{"compound": "V", "space_group": "Im-3m", "system": "under biaxial strain of +2% in the (111) plane", "method": "AM05", "volume [A^3/atom]": 13.0, "measured": "unstrained V (Im-3m): volume = 13.85 Å³/atom (300 K, diffraction)"}
{"compound": "SrPbMo2O8", "space_group": "I-4", "method": "OFR2", "volume [A^3/atom]": 14.6}
{"compound": "SnHBr3", "space_group": "P63", "method": "rVV10", "volume [A^3/atom]": 30.9}
{"compound": "Ta3W2Mo4", "space_group": "P-3m1", "method": "MACE-MPA-0 (machine-learned potential)", "volume [A^3/atom]": 16.5}
{"compound": "Ta2Re2S5Te3", "space_group": "P3m1", "method": "rev-vdW-DF2", "volume [A^3/atom]": 20.5}
{"compound": "TaW2Mo8", "space_group": "C2/m", "method": "DFT (r2SCAN)", "volume [A^3/atom]": 15.9}
{"compound": "Al2Ga2NAs3", "space_group": "P3m1", "method": "DFT (r2SCAN)", "volume [A^3/atom]": 19.8}
{"compound": "HfNbZn6", "space_group": "P4/mmm", "method": "SevenNet-l3i5 (machine-learned potential)", "volume [A^3/atom]": 15.9}
{"compound": "SrB2S4", "space_group": "R-3", "system": "under biaxial strain of +2% in the (0001) plane", "method": "hybrid DFT (HSE06)", "volume [A^3/atom]": 23.5, "measured": "unstrained SrB2S4 (R-3): volume = 21.93 Å³/atom (diffraction)"}
{"compound": "SnZr2Se3Te2S", "space_group": "Cm", "method": "rev-vdW-DF2", "volume [A^3/atom]": 27.4}
{"compound": "delafossite AgAlO2", "space_group": "R-3m", "system": "-2.4% uniaxial strain parallel to [1-100]", "method": "DFT (r2SCAN)", "volume [A^3/atom]": 10.8, "measured": "unstrained AgAlO2 (P63/mmc): volume = 11.09 Å³/atom (diffraction)"}
{"compound": "LaNbO4", "space_group": "I41/a", "method": "DFT-PBEsol", "volume [A^3/atom]": 13.8, "measured": "LaNbO4 (C2/c): volume = 13.85 Å³/atom (diffraction)"}
{"compound": "In3AuAl3Ge2", "space_group": "P-62m", "method": "MS-PBEl", "volume [A^3/atom]": 19.9}
{"compound": "CaMgYTaO6", "space_group": "F-43m", "method": "DFT-PBEsol", "volume [A^3/atom]": 11.9}
{"compound": "Nb7Cr", "space_group": "I4/mmm", "method": "HSEsol", "volume [A^3/atom]": 16.6}
{"compound": "CO2", "space_group": "P4_2/mnm", "system": "pressurized to 0.5 GPa", "method": "DFT (LDA)", "volume [A^3/atom]": 12.0, "measured": "CO2 (Pa-3) at ambient pressure: volume = 14.82 Å³/atom (150 K, diffraction)"}